DFT results

crystal  symmetry  system  functional  result  measured
YAu2Ga2  P4/nmm  -  PET-MAD-S 1.6 (machine-learned potential)  energy of formation -0.69 eV per atom  -
lead hafnate (PbHfO3)  P2_1/m, no. 11  (010) facet, 8.6 Å film  HSEsol  calculated smallest direct gap 3.968 eV  bulk PbHfO3 (perovskite, Pbam): band gap 3.4 eV (optical measurement)
HfAuAg  P4/nmm  neutral Ag-on-Au antisite, 24-atom cell, from the pure elements  PET-OMat-S (machine-learned potential)  defect formation energy 0.77 eV  -
potassium metaborate (KBO2)  R-3c, no. 167  Ge at the B position (Ge(B)), 1 in 12  HSE06  substitution energy 4.56 eV  -